formula, symmetry, experiment, functional, result
K2NiMo2O8 (potassium nickel molybdenum oxide), #64, -, r2SCAN+U, largest atomic moment 1.69 μB; magnetisation 0.00 T; lead of parallel spins over the best other order -3 meV per magnetic atom
HgCd4O5 (mercury cadmium oxide), #87, -, DFT-r2SCAN, net magnetic moment 0.00 μB/atom
Ni2MoGa, I4/mmm, -, DFT-PBE, bulk modulus 197 GPa
Mg5B2O6I4, #3, -, DFT-PBE, density 2.82 g/cm³; energy above competing phases 26 meV/atom; cohesive energy 4.65 eV/atom
vacancy-ordered double perovskite Rb2TeBr6, Fm-3m, -, rev-vdW-DF2, density 4.17 g/cm³; energy above competing phases -80 meV/atom
CaO (calcium oxide), #194, CaO (Fm-3m): optical gap = 6.9 eV (at an unstated temperature), DFT-r2SCAN, calculated band gap 4.30 eV
TlGa2ClF6, Cm, -, DFT-r2SCAN, volume 15.3 Å³/atom
Si5C2N4, #157, -, DFT-PBE, volume 10.9 Å³/atom
beta1-NiZn, P4/mmm, -, DFT-r2SCAN, formation energy -0.24 eV/atom
Ca2CrO4, Fd-3m, -, "the learned potential PET-OMATPES, at its own relaxed structure and not DFT's", "volume, as a learned potential alone relaxes it 13.15 Å³ per atom; formation energy, as a learned potential alone relaxes it -2.706 eV per atom; energy above rivals, as a learned potential alone relaxes it 158 meV per atom"
Co-Os-Ir compound CoOs4Ir4, #139, -, DFT-PBE, formation energy 0.05 eV/atom
Tl5Te3 (thallium telluride), #140, -, DFT-r2SCAN, bulk modulus 28 GPa